DFT results

triclinic K2Cu3(SeO3)4 (P-1) by r2SCAN+U → calculated electronic band gap 1.84 eV
trigonal Te3Se (P3_121) by HSE06 → calculated lowest direct bandgap 0.88 eV
CaAl9Bi2Sb7Te (R3m), temperature: 300 by Boltzmann equation in r2SCAN → BTE-calculated mean phonon thermal conductivity κph at 300 K using the r²SCAN functional 12.76 W/(m K), 300 K lattice thermal conductivity (LTC) in the lowest-κ direction from r2SCAN Boltzmann transport calculations 4.24 W/(m K), ratio of κL in the most conductive direction to that in the least conductive at 300 K (Boltzmann transport, r²SCAN) 4.02, average phonon linewidth-to-frequency ratio at 300 K from the Boltzmann transport equation with r2SCAN 0.32 %, fractional contribution of intermode tunnelling to κph at T = 300 K from the phonon Boltzmann equation in r2SCAN 1.10 %
monoclinic IrPtP4 (P2_1/c), (100) facet by r2SCAN (remark: may be polar) → γ_surf 1.37 J m-2
PbHfO3 (R3c) by HSE06 with spin-orbit coupling → fraction of the CBM spin texture along a single axis (HSE06) 78 %, CB-edge spin splitting Δc from HSE06 15 meV, bandgap calculated using HSE06 with SOC 3.71 eV, single-axis spin fraction at the valence band edge in HSE06 87 %, valence-band-edge spin splitting calculated with HSE06 6 meV, HSE06 k-linear spin-splitting coefficient at the VBM 0.24 eV Å; vs experiment: PbHfO3 (perovskite, Pbam): band gap 3.4 eV (optical measurement)
crednerite CuMnO2 by r2SCAN+U → E_form -1.50 eV/atom
AgZn2AlSe4 (I-42m) by r2SCAN → ε∞ (r2SCAN) 6.34
K2ZrSb2Se6 (C2/m) by r2SCAN+rVV10 → calculated lowest direct bandgap 1.44 eV
orthorhombic La2RuN3 (Immm), (001) facet by r2SCAN+rVV10 → WF 2.55 eV
MgCdZnAs2 (I41/acd) by r2SCAN+rVV10 → D_calc 5.09 g cm⁻³, energy above the lowest-energy combination of other phases 28 meV atom⁻¹, cohesive energy Ec 2.56 eV/atom
orthorhombic lithium metaborate (Pca2_1) by r2SCAN → lattice thermal conductivity along the a axis at 300 K from the Boltzmann transport equation with r2SCAN 24.86 W/(m K), r2SCAN lattice thermal conductivity κL in the b direction at 300 K from the phonon Boltzmann equation 26.18 W/(m K), r2SCAN BTE lattice thermal conductivity along c at 300 K 27.63 W/(m K), phonon mean free path at 50% cumulative lattice thermal conductivity at 300 K (BTE, r2SCAN) 90.2 nm, isotropic average of the lattice thermal conductivity tensor at 300 K without isotopic disorder (phonon Boltzmann equation, r2SCAN meta-GGA) 27.02 W/(m K), proportion of heat-carrying phonon scattering due to four-phonon interactions in an r2SCAN BTE calculation at 300 K 3.0 %
In9O8 (Fm-3m) by r2SCAN → E_form -1.31 eV/atom